Computed values

Formula  Symmetry  experimental value  Functional  E_f [eV atom⁻¹]
Li4Mn5O10  C2/m, #12  -  r2SCAN+U  -2.07
Tl4Mn3Cl12  I4/mmm, #139  -  DFT (r2SCAN)  -1.36
FeAsO4  Pc  FeAsO4 (P21/c): formation enthalpy = -899 kJ/mol (298.15 K, calorimetry)  r2SCAN+U  -1.50
Sb2Se2S  Pnma, #62  -  HSEsol  -0.28
Sr2SnTe3  I4/mmm  -  r2SCAN+rVV10  -1.42
Co9H  C2/m, #12  -  DFT (r2SCAN)  0.04
ordered Ba0.75Ca0.25Se  P-3m1, #164  -  DFT-PBE  -1.99
RbAuC8  P3m1, #156  -  r2SCAN+rVV10  0.04